When Sc2Co3Al (space group P63/mmc) is calculated with r2SCAN, the magnetic moment is 0.6 μB per atom. We ran r2SCAN on UAl2 (space group Fd-3m) and found that its magnetic moment is 0.0 μB per atom. When monoclinic radium uranium fluoride Ra2UF8 (space group C2/m, no. 12) is calculated with r2SCAN+U, the magnetic moment is 0.2 μB per atom. We ran r2SCAN on Hf2MnPt9 (space group P4/mmm) and found that its magnetic moment is 0.0 μB per atom. We ran r2SCAN+U on Ba3Fe2IrO9 (space group P63mc) and found that its magnetic moment is 0.2 μB per atom. When RbCeTeS (space group R3m) is calculated with r2SCAN+rVV10, the magnetic moment is 0.0 μB per atom. We ran r2SCAN on orthorhombic cerium iridium copper silicide Ce3Ir2Cu2Si4 (space group Immm, no. 71) and found that its magnetic moment is 0.0 μB per atom. When monoclinic magnesium manganese oxide MgMn6O12 (space group Cc, no. 9) is calculated with r2SCAN+U, the magnetic moment is 0.0 μB per atom. We ran r2SCAN on orthorhombic rubidium platinum uranium sulfide Rb2Pt3US6 (space group Fmmm, no. 69) and found that its magnetic moment is 0.2 μB per atom. When tetragonal Li2Cu2O(SO4)2 (space group P4_2/m, no. 84) is calculated with r2SCAN+U, the magnetic moment is 0.0 μB per atom. When Zr3Co2Si4 (space group C2/m) is calculated with r2SCAN, the magnetic moment is 0.0 μB per atom. We ran r2SCAN+U on triclinic rubidium plutonium osmium oxide Rb2Pu3OsO12 (space group P-1, no. 2) and found that its magnetic moment is 0.0 μB per atom. When K5Cr2S6 (space group Cc) is calculated with r2SCAN+rVV10, the magnetic moment is 0.0 μB per atom. When tetragonal scandium tin silicide Sc5SnSi2 (space group I4/mcm, no. 140) is calculated with r2SCAN, the magnetic moment is 0.1 μB per atom. When Ba4NiTc2O12 (space group R-3m) is calculated with r2SCAN+U, the magnetic moment is 0.1 μB per atom. We ran r2SCAN on K5EuMo4O16 (space group P2/m) and found that its magnetic moment is 0.2 μB per atom. When V2Fe3Al (space group Cmmm) is calculated with r2SCAN, the magnetic moment is 0.0 μB per atom. We ran r2SCAN on ScTaFe2 (space group P4/mmm) and found that its magnetic moment is 0.0 μB per atom. We ran r2SCAN on PuSi (space group Pnma) and found that its magnetic moment is 3.0 μB per atom. Experimentally, it has a saturation moment per atom of 0.165 μB (saturation magnetisation). We ran r2SCAN on Sr6ZnGa2 (space group Immm) and found that its magnetic moment is 0.0 μB per atom. We ran r2SCAN on rhombohedral Ba-Ag-Al compound BaAgAl2 (space group R-3m, no. 166) and found that its magnetic moment is 0.2 μB per atom. When monoclinic yttrium nickel antimonide Y4NiSb (space group P2_1/m, no. 11) is calculated with r2SCAN, the magnetic moment is 0.1 μB per atom. When cubic Nb-Mn compound NbMn2 (space group Fd-3m, no. 227) is calculated with r2SCAN, the magnetic moment is 0.0 μB per atom. When alluaudite NaFe3(PO4)3 is calculated with r2SCAN+U, the magnetic moment is 0.0 μB per atom. When trigonal barium uranium nickel arsenide BaUNi2As2 (space group P-3m1, no. 164) is calculated with r2SCAN, the magnetic moment is 0.3 μB per atom. We ran r2SCAN on La2CoRu (space group P21/m) and found that its magnetic moment is 0.0 μB per atom. We ran r2SCAN+rVV10 on tetragonal Cs-Sr-Eu-Bi compound Cs2SrEuBi2 (space group P-4m2, no. 115) and found that its magnetic moment is 0.0 μB per atom. When FePd4Cu (space group Cmmm) is calculated with r2SCAN, the magnetic moment is 0.7 μB per atom. We ran r2SCAN on Ni2Rh3Pt8 (space group P-1) and found that its magnetic moment is 0.5 μB per atom. When hexagonal gadolinium rhenium hydride GdReH9 (space group P6_3/mmc, no. 194) is calculated with r2SCAN, the magnetic moment is 0.0 μB per atom. We ran r2SCAN on rhombohedral Nb-Cr-Fe compound Nb2Cr3Fe (space group R-3m, no. 166) and found that its magnetic moment is 0.0 μB per atom. When tetragonal Cr-Ni-Pd compound CrNi2Pd (space group P4/mmm, no. 123) is calculated with r2SCAN, the magnetic moment is 0.2 μB per atom.